Computed values

PBE run on rock-salt CZr (No. 225) finished: volume per atom = 13.0 Å^3/atom; vs experiment: volume = 12.98 Å³/atom (298 K, diffraction)
MACE-MPA-0 (machine-learned potential) run on ordered GeZr0.5Ti0.5O3 (No. 25) (remark: doubtful: it relaxed to a cell whose proportions differ from the given one's by over 8%) finished: volume per atom = 13.8 Å^3/atom
MACE-MPA-0 (machine-learned potential) run on Ag6Cu6SbSn3 (No. 25), biaxially strained by -1.5% in the (001) plane finished: volume per atom = 17.1 Å^3/atom
PET-MAD-S 1.6 (machine-learned potential) run on willemite-II N4Si3 finished: volume per atom = 9.6 Å^3/atom; vs experiment: N4Si3 (P63/m): volume = 10.42 Å³/atom (diffraction)
PET-OMat-S (machine-learned potential) run on α-O3W (No. 129) finished: volume per atom = 14.3 Å^3/atom; vs experiment: volume = 13.83 Å³/atom (diffraction)
MACE-MPA-0 (machine-learned potential) run on infinite-layer CaCuO2, biaxially strained by +2.4% in the (001) plane finished: volume per atom = 12.6 Å^3/atom
MACE-MPA-0 (machine-learned potential) run on B2 CoGa finished: volume per atom = 12.0 Å^3/atom; vs experiment: volume = 11.98 Å³/atom (diffraction)
r2SCAN run on ordered Hf0.25Zr0.25Ti0.5N (No. 65), biaxially strained by +1.5% in the (001) plane finished: volume per atom = 11.0 Å^3/atom
PBEsol run on ordered RuGe0.25Si0.75 (No. 146), biaxially strained by +3.6% in the (11-20) plane finished: volume per atom = 13.8 Å^3/atom
PBEsol run on ordered ZrSi0.5Ge0.5O4 (No. 8) finished: volume per atom = 12.5 Å^3/atom
MACE-MPA-0 (machine-learned potential) run on Mo2Nb (No. 69) finished: volume per atom = 16.4 Å^3/atom
PBEsol run on AsTe3 (No. 160) finished: volume per atom = 27.5 Å^3/atom
PET-OMat-S (machine-learned potential) run on AuCoInZr (No. 99) finished: volume per atom = 18.3 Å^3/atom
r2SCAN run on N4Sn3 (No. 159) finished: volume per atom = 16.9 Å^3/atom
PBE+D3(BJ) run on MoS3SeTi (No. 156), [11-20] axis strained uniaxially by -1.5% finished: volume per atom = 18.3 Å^3/atom
r2SCAN run on AlIn2Sb3 (No. 164) finished: volume per atom = 26.6 Å^3/atom